DFT results

| formula | symmetry | case | method | remark | result | measured |
|---|---|---|---|---|---|---|
| BaMnSb2O8 | C2/m | spins up-up-down | GGA-PBEsol | - | maximum site-projected spin moment 2.655 μB; energy relative to the ferromagnetically initialized state -11.88 meV per Mn atom | - |
| trigonal Cs2Li4O6Re | P-3m1 | - | GGA-PBEsol | doubtful: two programs disagree under PBEsol | maximum site-projected spin moment 0.418 μB | - |
| cubic CsFeO2 | - | - | HLE17 | not the ground state | maximum site-projected spin moment 3.962 μB | CsFeO2 (Pbca): ordered moment = 3.9 μB (for Fe, neutron powder diffraction) |
| rhombohedral Br6CsMo | R-3m | - | HSEsol | - | maximum site-projected spin moment 0.917 μB | - |
| rhombohedral NiO4Sr3 | R-3c | at the lattice parameters of Ba3NiO4 | GAM | - | maximum site-projected spin moment 1.297 μB | - |
| monoclinic AgMnNaTe2 | Cm | at 1.5 GPa | mBJ | - | maximum site-projected spin moment 4.151 μB | - |
| Rb2MnF5 | P4/mmm | on the lattice of Cs2MnF5 | HSE | - | maximum site-projected spin moment 3.774 μB | unstrained Rb2MnF5 (P4/mmm): ordered moment = 3.3 μB (for Mn, neutron powder diffraction) |
| hexagonal AgFeO2 (silver iron oxide) | P6_3/mmc | FM configuration | GGA-PBEsol | - | maximum site-projected spin moment 1.041 μB; density of states within about 0.4 eV of the Fermi energy 0.671 states/eV per atom; spin polarization ratio near the Fermi energy -82.59 % | - |